compound, symmetry, measured, functional, remark, result
wurtzite mercuric telluride, #186, -, SevenNet-l3i5 (machine-learned potential), -, lowest optical phonon at the zone centre (negative if imaginary) 20.87 cm⁻¹
Pb2MnTeO6, #139, -, PBE+U, -, energy of formation -1.65 eV/atom
Ti3Nb3C4Si2, #156, -, SevenNet-l3i5 (machine-learned potential), -, elastic constant C44 113.5 GPa; Poisson's ratio (Hill average) 0.282; longitudinal speed of sound in a polycrystal 7.488 km/s; transverse speed of sound in a polycrystal 4.124 km/s; elastic Debye temperature 587.1 K
Li3MnF7, #160, -, r2SCAN, -, net moment 0.27 μB/atom
CoPt, #221, CoPt (P4/mmm): formation enthalpy = -25 kJ/mol (thermochemical compilation), PBE, -, energy of formation 0.09 eV/atom
Li6S2HI, #5, -, r²SCAN+D4, -, mean electron mass 0.47 m_e
W2Mo2S7Se, #156, -, GFN1-xTB (tight binding), doubtful: it relaxed to a cell whose proportions differ from the given one's by over 8%, lowest optical phonon at the zone centre (negative if imaginary) 13.97 cm⁻¹
ZnSiSb2, #123, -, SevenNet-0 (machine-learned potential), doubtful: it relaxed to a cell whose proportions differ from the given one's by over 8%, energy of formation 0.33 eV/atom